First-principles data

formula  space group  case  functional  remark  result  experimental value
Ca2Au  Cmce, orthorhombic  -  PET-MAD-S 1.6 (machine-learned potential)  doubtful: it relaxed to a cell whose proportions differ from the given one's by over 8%  E_f -0.5 eV/atom  -
Nb5Ni  P4/mmm, tetragonal  -  SevenNet-l3i5 (machine-learned potential)  -  volume per atom 17 A^3/atom  Nb5Ni (Fd-3m): volume 16.44 Å³/atom (diffraction)
Mg5SSe4  R3m  -  DFT-PBEsol  -  calculated Eg (direct) 2.527 eV  -
EuOH  R-3m, rhombohedral  -4.5% biaxial strain in the (0001) plane  r2SCANh  -  volume per atom 13 A^3/atom  -
chalcopyrite copper gallium selenide  -  +1.6% uniaxial strain along [100]  DFT (r2SCAN)  -  min. optical phonon freq. at Γ (imag. as negative) 64.90 1/cm  -
FrAu2CuSe2  C2/m  -1% uniaxial strain along [010]  DFT (r2SCAN)  -  volume per atom 32 A^3/atom  -
TlCu3SeS  C2/m, monoclinic  -  PET-OMat-S (machine-learned potential)  doubtful: the cell and its end members may not have kept one structure  ΔE_mix vs. C2/m TlCu3Se2 and C2/m TlCu3S2 4.498 meV/atom  -
Co2MnSb  Fm-3m, cubic  on the lattice of Co2MnGa  r2SCAN+rVV10  -  calculated E_gap 0.0 eV  -